* Ag2HgSnSTe3 [Cm]: r2SCANh cell volume per atom 31.2 A^3/atom
* cubic In<sub>3</sub>N<sub>4</sub>Sc [P-43m, No. 215]: DFT (r2SCAN) ρ<sub>calc</sub> 6.044 g/cm^3, avg. NN distance r<sub>NN</sub> 2.125 Å, cell parameter a 4.965 Å, average distance d<sub>avg</sub> from In to the 4 nearest atoms 2.167 Å, average distance d<sub>avg</sub> from Sc to the 4 nearest atoms 2.101 Å
* cubic InMgNiRh [F-43m, No. 216]: DFT (r2SCAN) cell volume per atom 15.0 A^3/atom
* orthorhombic Ca<sub>5</sub>Se<sub>4</sub>Te [Immm, No. 71]: hybrid DFT (HSE06) theoretical bandgap 2.61 eV
* orthorhombic yttrium orthoaluminate (YAlO<sub>3</sub>) [Pnma, No. 62], +1.2% uniaxial strain parallel to [100]: r2SCAN+D3(BJ) (remark: without LO-TO splitting) highest Γ-point phonon frequency 740 cm⁻¹
* monoclinic CNNbZr [P2<sub>1</sub>/m, No. 11]: hybrid DFT (HSE06) DOS within ~0.2 eV of E<sub>F</sub> 0.277 states/eV per atom
* monoclinic GeInS<sub>3</sub> [C2/m, No. 12], (001) biaxial strain, ε<sub>∥</sub> = -3%, ε<sub>⊥</sub> = 0: r2SCAN+D3(BJ) (remark: without LO-TO splitting) highest Γ-point phonon frequency 443 cm⁻¹
* MgHgBeS3 [Imm2], -1.5% biaxial strain in the (001) plane: PET-OMAD-S (machine-learned potential) strain-induced change in total energy 2.146 meV atom⁻¹, ⟨σ<sub>∥</sub>⟩ (tension positive) -1.145 GPa
* rhombohedral BaMg<sub>2</sub>O<sub>8</sub>Sb<sub>2</sub> [R-3, No. 148]: DD-RSH-CAM+SOC theoretical E<sub>g</sub>^dir 5.890 eV
* tetragonal BaGeIn<sub>4</sub>Si<sub>2</sub> [P4/mmm, No. 123]: hybrid DFT (HSE06) cell volume per atom 25.9 A^3/atom
* tetragonal Co<sub>2</sub>HfSi<sub>2</sub> [I4/mmm, No. 139], under +2.4% shear between [100] and [001]: vdW-DF3-opt2 theoretical bandgap 0.00 eV
* Cu4ZrS4 [I-42m], -1.6% biaxial strain in the (110) plane: DFT (PBEsol) (remark: without LO-TO splitting) highest Γ-point phonon frequency 460 cm⁻¹
* gallium arsenide (GaAs), under +1.5% shear between [110] and [001]: r2SCAN+D3(BJ) strain-induced change in total energy 0.936 meV atom⁻¹, τ<sub>shear</sub> 0.910 GPa
* tetragonal CdHgS<sub>4</sub>Zn<sub>2</sub> [I-42m, No. 121]: DFT (PBEsol) theoretical E<sub>g</sub>^dir 0.924 eV
* monoclinic Ca<sub>2</sub>Co<sub>3</sub>La<sub>4</sub>Ni [Cm, No. 8]: MACE-MPA-0 (machine-learned potential) (remark: doubtful: it relaxed to a cell whose proportions differ from the given one's by over 8%) cell volume per atom 26.6 A^3/atom
* HfGeO4 [Cmmm], +1% biaxial strain in the (001) plane: rMS-RPBEl cell volume per atom 11.3 A^3/atom [measured: unstrained HfGeO4 (I41/a): volume = 10.34 Å³/atom (diffraction)]
* trigonal CaO<sub>6</sub>PtRh [P312, No. 149]: DFT (r2SCAN) DOS within ~0.2 eV of E<sub>F</sub> 0.206 states/eV per atom, near-E<sub>F</sub> spin polarization -87.67 %, largest local magnetic moment (spin contribution) 0.980 μB
* body-centered cubic sodium, -1.5% (111) biaxial strain: r2SCAN+D3(BJ)-ATM (remark: doubtful: the k-mesh, or the interpolation on it, may be too coarse) cell volume per atom 35.7 A^3/atom [measured: unstrained Na (Im-3m): volume = 37.71 Å³/atom (5 K, diffraction)]
* tetragonal Al<sub>2</sub>Co<sub>3</sub>Ti [P4/mmm, No. 123]: PBEsol+SOC total magnetic moment per atom 0.07 μ_B/atom
* monoclinic Cl<sub>2</sub>F<sub>2</sub>V [P2/c, No. 13]: r2SCAN+D3(BJ) largest local magnetic moment (spin contribution) 0.837 μB
* BaPtAu4 [Cmmm], at 4 GPa: DFT-LDA cell volume per atom 19.9 A^3/atom
* monoclinic zinc tungstate (ZnWO<sub>4</sub>) [P2/c, No. 13], +1.2% uniaxial strain parallel to [001]: DFT (PBEsol) (remark: without LO-TO splitting) highest Γ-point phonon frequency 879 cm⁻¹ [measured: unstrained ZnWO4 (P2/c): highest zone-centre phonon = 906 cm⁻¹ (Raman spectroscopy)]
* ZrRu4Si3 [P4/mmm]: TM formation energy per atom -0.79 eV/atom
* SrCa4Bi2O2 [Pmm2]: DFT (PBEsol) longitudinal sound velocity v<sub>l</sub> (polycrystalline) 4.243 km s⁻¹, transverse sound velocity v<sub>t</sub> of the polycrystalline aggregate 2.458 km s⁻¹, Θ<sub>D</sub> (elastic) 279.7 K
* cubic K<sub>2</sub>O<sub>6</sub>SnW [Fm-3m, No. 225]: hybrid DFT (HSE06) (remark: doubtful) m<sub>h</sub>* (harmonic average over directions) 1.377 m_e
* rhombohedral F<sub>8</sub>Ti<sub>3</sub>Zr [R3m, No. 160]: PET-MAD-S 1.6+D3(BJ) (machine-learned potential) VRH shear modulus G 26.56 GPa, Young's modulus (Voigt–Reuss–Hill average) 67.60 GPa, elastic stiffness c11 224.8 GPa, elastic stiffness c12 50.88 GPa, elastic stiffness c13 4.05 GPa, elastic stiffness c33 38.91 GPa
* tetragonal cesium tin chloride (CsSnCl<sub>3</sub>) [I4/mcm, No. 140]: DFT-LDA formation energy per atom -1.62 eV/atom
* monoclinic Cd<sub>2</sub>K<sub>2</sub>OSe<sub>2</sub> [C2/m, No. 12], -1.5% (010) biaxial strain: hybrid DFT (HSE06) theoretical bandgap 2.40 eV
* hexagonal boron phosphide (BP) [P-6m2, No. 187], -1% uniaxial strain parallel to [1-100]: r2SCAN+rVV10 cell parameter a 3.180 Å, lattice parameter c 7.385 Å, ρ<sub>calc</sub> 2.131 g/cm^3, avg. NN distance r<sub>NN</sub> 1.836 Å, smallest first-neighbour distance of phosphorus 1.836 Å, distance from phosphorus to the furthest atom in its first coordination sphere 1.845 Å [measured: unstrained BP (F-43m): density = 2.9 g/cm³]
* orthorhombic AsGe<sub>2</sub>PRu<sub>4</sub>Sr<sub>2</sub> [Amm2, No. 38]: DFT (r2SCAN) DOS within ~0.4 eV of E<sub>F</sub> 0.442 states/eV per atom
* tetragonal AgY<sub>4</sub>Zn [P4/mmm, No. 123]: DFT (r2SCAN) DOS within ~0.2 eV of E<sub>F</sub> 1.294 states/eV per atom, ħω_p (directional average) 2.518 eV, ħω_p,ab 2.736 eV, Drude ħω_p (c-axis component) 2.013 eV, directionally averaged resistivity–mean free path product 22.30 10⁻¹⁶ Ω m², basal-plane ρλ 20.80 10⁻¹⁶ Ω m²
* Ti4P5 [I4/m]: DFT (PBEsol) elastic stiffness c33 285.6 GPa, elastic stiffness c44 43.86 GPa, Poisson's ratio (Voigt–Reuss–Hill average) 0.253, longitudinal sound velocity v<sub>l</sub> (polycrystalline) 7.002 km s⁻¹, transverse sound velocity v<sub>t</sub> of the polycrystalline aggregate 4.027 km s⁻¹, Θ<sub>D</sub> (elastic) 528.7 K